formula & symmetry & system & expt. & theory & remark & average volume per atom [Å³/atom] \\
\hline
NbWMoTe6 & Cm & - & - & rVV10 & - & 26.9 \\
HfTe$_{2}$ & #186 & - & - & rev-vdW-DF2 & - & 30.4 \\
SrB$_{6}$ & #221 & - & - & PET-MAD-S 1.6 (machine-learned potential) & - & 10.5 \\
PbAuF$_{5}$ & #2 & - & - & SevenNet-0 (machine-learned potential) & doubtful: it relaxed to a cell whose proportions differ from the given one's by over 8% & 23.0 \\
Fe$_{3}$CoPt$_{4}$Ni$_{4}$ & #25 & - & - & PET-OMat-S (machine-learned potential) & - & 12.8 \\
TiPd austenite & - & - & volume = 16.08 Å³/atom (diffraction) & r2SCAN-L & - & 15.9 \\
Ta$_{5}$W$_{4}$Mo & #123 & +3% axial strain in the [110] direction & - & PET-MAD-S 1.6 (machine-learned potential) & - & 17.0 \\
TaNb$_{2}$MoW$_{12}$ & #69 & pressure: 16 GPa & - & DFT (r2SCAN) & - & 15.4 \\
V$_{4}$TiC$_{5}$ & #166 & pressure: 6 GPa & - & PET-MAD-S 1.6 (machine-learned potential) & - & 8.9 \\
TiPtNiZn & I-4m2 & - & - & BEEF-vdW & - & 14.1 \\
HfZr$_{3}$SiC$_{2}$ & #63 & - & - & hybrid DFT (HSE06) & - & 15.9 \\
Y$_{4}$Ir$_{7}$Ge$_{6}$ & #229 & - & - & DFT (r2SCAN) & - & 17.2 \\
KLi$_{2}$InF$_{6}$ & #148 & - & - & hybrid DFT (HSE06) & - & 15.2 \\
MgIn$_{2}$SiN$_{4}$ & #121 & - & - & DFT (PBEsol) & - & 12.9 \\
Au$_{3}$In & #59 & biaxially strained by +0.75% in the (001) plane & unstrained Au3In (Pmmn): volume = 17.98 Å³/atom (diffraction) & MACE-MPA-0 (machine-learned potential) & - & 19.1 \\
Cd$_{3}$Zn$_{2}$Se$_{3}$Te$_{2}$ & #8 & -1.5% axial strain in the [100] direction & - & DFT (r2SCAN) & - & 28.5 \\
CsHfI3 & P63/mmc & - & - & DFT (LDA) & - & 35.5 \\
PtCu$_{3}$Al$_{6}$ & #156 & - & - & BEEF-vdW & - & 15.5 \\
YZn$_{2}$Ga & #63 & - & - & PET-OMat-S (machine-learned potential) & - & 18.6 \\
LiCd$_{2}$GaS$_{4}$ & #82 & - & - & hybrid DFT (HSE06) & - & 22.6 \\
MgIn$_{7}$ & #225 & - & - & DFT (PBEsol) & - & 24.7 \\
Ti3Ge & Pm-3n & - & - & DFT (PBEsol) & - & 15.5 \\
BaSrZr$_{2}$O$_{6}$ & #38 & - & - & SevenNet-0+D3(BJ) (machine-learned potential) & - & 14.9 \\
GeC & #160 & - & - & DFT (PBEsol) & - & 11.9 \\
Cu$_{2}$NiSn & #160 & pressure: 10 GPa & Cu2NiSn (Fm-3m) at ambient pressure: volume = 13.26 Å³/atom (diffraction) & PET-OMat-S (machine-learned potential) & - & 13.0 \\
Sc$_{3}$Au$_{2}$Al$_{4}$ & #12 & - & - & SevenNet-0 (machine-learned potential) & - & 18.4 \\
HfZrPt$_{2}$Pd$_{4}$ & #123 & - & - & DFT (PBEsol) & - & 15.6 \\
W3As4 & I4/mmm & - & - & hybrid DFT (HSE06) & - & 15.7 \\
Pd$_{4}$In & #74 & - & - & DFT (r2SCAN) & - & 16.0 \\
RuCo$_{2}$Si$_{4}$ & #166 & - & - & DFT (PBEsol) & - & 13.0 \\
BiTe & #225 & biaxially strained by -0.75% in the (001) plane & unstrained BiTe (Fm-3m): volume = 33.85 Å³/atom (diffraction) & GFN1-xTB (tight binding) & - & 30.2 \\
Au$_{2}$Ag$_{3}$ & #166 & - & - & MS-PBEl & - & 17.0 \\